Simulation summary

Sn₂Pb₃Si₃ (Cmm2), -1% biaxial strain in the (001) plane
functional: DFT-PBEsol
mean atomic volume: 30.3 A^3/atom

KTlTeSe4 (Cm)
functional: r2SCAN+SOC
remark: doubtful: it includes the strain energy of another functional's geometry
formation enthalpy: -0.46 eV per atom

MgRhZn (Amm2), +1% biaxial strain in the (100) plane
functional: PET-OMAD-S (machine-learned potential)
remark: without LO-TO splitting
highest-frequency Γ mode without LO–TO splitting: 328 cm^-1

NbWGe₂Si₂ (P4mm)
functional: HSE03+SOC
calculated bandgap: 0.00 eV

Mg2Al3GaO8 (Cm)
functional: DFT-PBEsol
electron effective mass m*: 0.37 mₑ

Cs2SnF6 (P-3m1)
functional: DFT-PBEsol
lowest zone-centre optic mode frequency (negative when imaginary): 49.96 cm^-1
one-third of the trace of the high-frequency dielectric tensor: 2.322
directionally averaged long-wavelength refractive index: 1.524
double refraction (ne − no): -0.023

Hf₄ZnGa (I422)
functional: DFT-PBEsol
formation enthalpy: -0.28 eV per atom

ZrTiW₄Mo₆ (C2/m)
functional: DFT-r2SCAN
formation enthalpy: -0.04 eV per atom

vanadium digermanide (P6₂22)
functional: AM05
calculated bandgap: 0.00 eV

L12 ZrAl3 (Pm-3m)
functional: DFT-PBEsol
mean atomic volume: 16.8 A^3/atom
experimental value: ZrAl3 (I4/mmm): volume 17.34 Å³/atom (diffraction)

TiNbRu2 (P4/mmm), +1.2% shear strain between [100] and [001]
functional: DFT-HSE06
lowest zone-centre optic mode frequency (negative when imaginary): 121.2 cm^-1

Ta2Nb4C3 (P3m1)
functional: DFT-r2SCAN
electronic density of states near the Fermi level (within about 0.2 eV): 0.257 states/eV per atom

Rb2LuSbTe4 (P2/m)
functional: DFT-PBEsol
mean atomic volume: 35.7 A^3/atom

Zn₇S₃Te₄ (Imm2)
functional: DFT-PBEsol
remark: without LO-TO splitting
highest-frequency Γ mode without LO–TO splitting: 322 cm^-1

Fe₂CoPd (Cmmm)
functional: BLYP
calculated bandgap: 0.00 eV

Cd₄Pt₂InAl (P-6m2)
functional: PET-OMAD-S (machine-learned potential)
mean atomic volume: 19.0 A^3/atom